- Eu1 La1 Ni2 O6 (P4/mmm, #123): DFT (PBEsol) volume 10.6 Å³/atom
- MgSnBi2 (I-42d), at 1.5 GPa: PET-OMAD-S (machine-learned potential) volume 35.7 Å³/atom
- Bi1 Na1 O6 Ti2 (R3, #146), -1.2% equibiaxial strain in (0001): r2SCAN meta-GGA volume 11.6 Å³/atom
- SnGePb10 (P3m1): MS0 volume 38.8 Å³/atom
- Au1 Pd1 Pt1 Zn1 (I4/mmm, #139): HSE06 hybrid DFT volume 15.2 Å³/atom
- Co1 Fe1 Pb1 (P6₃/mmc, #194): PET-OMat-S (machine-learned potential) volume 15.5 Å³/atom
- Cs3SO4F (I4/mcm): SevenNet-0 (machine-learned potential) volume 22.3 Å³/atom
- C₁₄H₁₄Cl₂HgN₂O (P1̄, #2): PET-MAD-S 1.6+D3(BJ) (machine-learned potential) volume 11.0 Å³/atom; vs measured: volume 11.55 Å³/atom (293 K, diffraction)
- Ge1 Pb1 Si1 (P3̄m1, #164), -2.4% equibiaxial strain in (0001): HSE06 hybrid DFT volume 26.1 Å³/atom
- WSb2 (I4/mcm): DFT (PBEsol) volume 20.6 Å³/atom
- Br4 Cr1 Li2 (C2/m, #12), +1.6% equibiaxial strain in (010): DFT (PBEsol) volume 23.2 Å³/atom
- F3 I1 Pd1 Rb2 (Amm2, #38): r2SCAN meta-GGA volume 23.5 Å³/atom